First-principles data

formula, space group, system, functional, remark, result, experiment
In4Be2SiGeN8, "Amm2, orthorhombic", -, EV93, -, mean electron effective mass 0.19 m_e, -
GeSbF5, P1, -, rVV10, -, lattice constant a 5.777 Å; lattice constant b 6.241 Å; lattice constant c 7.166 Å, -
ZnRu2W, "Fm-3m, cubic", "neutral Zn vacancy (V(Zn)), 32-atom cell, chemical potentials of the pure elements", r2SCAN meta-GGA, -, formation energy 2.11 eV, -
Zr2N2O, "I4/mmm, tetragonal", "(100) facet, 12.0 Å thick layer", HSE06 hybrid DFT, -, surface energy 1.10 J/m2, -
CuLuAs2, "P4/nmm, tetragonal", "(100) facet, 5.7 Å thick layer", HSE03, -, work function 4.64 eV, -
orthorhombic MgSiN2, Pna21, "Co substituting for Si, 1 in 8", TASK, -, net spin moment of the cell 4.997 μB; largest spin moment on one atom 3.098 μB, -
Zr2Hf3C2N3, "C2/m, monoclinic", "Ti-on-Hf substitution (Ti(Hf)) (next to 3 C and 3 N), site fraction 1/9", HSE06 hybrid DFT, -, density of states within about 0.4 eV of the Fermi level 0.187 states/eV per atom, -
Ru6NbTa2Ti3, "P4mm, tetragonal", "neutral Nb-on-Ti antisite (Nb(Ti)) (site 1 of 3), 24-atom cell, chemical potentials of the pure elements", r2SCAN meta-GGA, -, formation energy 1.42 eV, -
Ni5Ge, C2/m, "(100) surface, 3.7 Å film", DFT (PBEsol), -, calculated band gap 0.00 eV, -
ferroelectric lithium metatantalate, -, "Cd-on-Li substitution (Cd(Li)), site fraction 1/8", PET-OMat-S+D3(BJ) (machine-learned potential), -, substitution energy 3.31 eV, -
Ni2AuIn, I-4m2, "(100) surface, 7.6 Å film", HSE06 hybrid DFT, -, calculated band gap 0.00 eV, -
Sc2H2ClBr3, "P3m1, trigonal", -, DFT-LDA, -, calculated widest gap near the Fermi level 2.591 eV; calculated gap between filled and empty levels 2.591 eV, -
FrGaP, Immm, "(100) surface, 7.7 Å film", HSE06 hybrid DFT, -, calculated band gap 0.54 eV, -
Al4NiPtRu2, "P4/mmm, tetragonal", -, DFT (PBEsol), -, density of states within about 0.4 eV of the Fermi level 0.335 states/eV per atom, -
MgZn3O4, I4/mmm, "(100) surface, 6.4 Å film", DFT (PBEsol), -, calculated band gap 1.05 eV, "Mg0.25Zn0.75O (alloy, wurtzite, P63mc): band gap = 3.8 eV (film, 300 K, optical absorption)"
WTiO5, "Cm, monoclinic", "(010) facet, 7.6 Å thick layer", HSE06 hybrid DFT, -, calculated band gap 3.79 eV, -
Pd3Co3Fe2, "P3m1, trigonal", "(11-20) facet, 5.3 Å thick layer", DFT (PBEsol), -, surface energy 2.20 J/m2, -
Zn5STe4, "Cm, monoclinic", "Cl-on-Te substitution (Cl(Te)) (site 2 of 2), site fraction 1/12", WC, doubtful: it includes the strain energy of another functional's geometry, substitution energy 0.60 eV, -
Sn4AsTe7, "P-3m1, trigonal", -, DFT (PBEsol), -, density of states within about 0.4 eV of the Fermi level 0.451 states/eV per atom, -
Sc3VRu4, P4/mmm, "La substituting for Sc (14-fold site), 1 in 12", r2SCAN+SOC, doubtful, substitution energy 1.95 eV, -
Ag2PdBa, "R-3m, rhombohedral", "(11-20) facet, 9.3 Å thick layer", DFT-LDA, -, work function 3.33 eV, -
CuPtLa3, "C2/m, monoclinic", -, PET-MAD-S 1.6 (machine-learned potential), -, volume 28.5 Å³/atom, -
MoNb3Ti2Si2, "C2, monoclinic", -, r2SCAN meta-GGA, -, volume 15.8 Å³/atom, -
CaPt4Ge2, P42/mnm, -, DFT (PBEsol), -, bulk modulus 173 GPa, -